First-principles data

Fe2CoPt3Ni2 in Pmm2, +1.5% biaxial strain in the (001) plane, other dimensions held / DFT-PBEsol / largest atomic spin magnetic moment 3.048 μB / average in-plane stress (tensile positive) 7.404 GPa
HgZnSSe in P3m1 / DFT-HSE06 / computed bandgap energy 0.8 eV
AlIn2As2Sb in P3m1, no. 156, at 3 GPa / DFT (LDA) / lowest optical-branch frequency at the BZ center (negative for an imaginary mode) 30.49 cm^-1
NbHf2CN2 in Immm, no. 71 / DFT-PBE / density of states N(E) averaged over approximately E_F ± 0.2 eV 0.309 states/eV per atom
cubic cesium germanium tribromide in Pm-3m, no. 221, at 0.5 GPa / DFT-PBEsol / computed bandgap energy 0.6 eV
alpha-silicon nitride / HSE06@PBE / computed bandgap energy 6.1 eV [lab value: optical gap 5.6 eV (powder, diffuse reflectance edge)]
ReTiNb2 in P2/m, no. 10, -1.2% biaxial strain in the (001) plane / DFT-PBEsol / maximum distance from Ti to its first-shell neighbors 3.216 Å / (001) out-of-plane strain 1.361 %
ordered Sn0.1Si0.4Ge0.5 in R3m, no. 160, -0.75% biaxial strain in the (0001) plane / DFT-PBE / density of states N(E) averaged over approximately E_F ± 0.2 eV 0.064 states/eV per atom